First-principles data

Compound; Symmetry; Case; Theory; Result; experiment
wurtzite-stannite MgCu₂SiS₄; -; under biaxial strain of +0.5% in the (001) plane; DFT-HSE06; computed smallest direct gap 3.075 eV; unstrained MgCu2SiS4 (Pmn21): band gap 3.2 eV (powder, UV/Vis/NIR diffuse reflectance)
In2GaAl2As5; R3m; on the lattice of In2GaAl2P5; DFT-HSE06; computed smallest direct gap 1.518 eV; -
Ag2GeTe2S; Cmc21; at 1 GPa; DFT-HSE06; computed smallest direct gap 0.961 eV; -
MgCd2Zn3O6; P3m1; -; DFT-HSE06; "computed smallest direct gap 1.402 eV; hole mass (harmonic mean over directions) 0.971 m_e"; -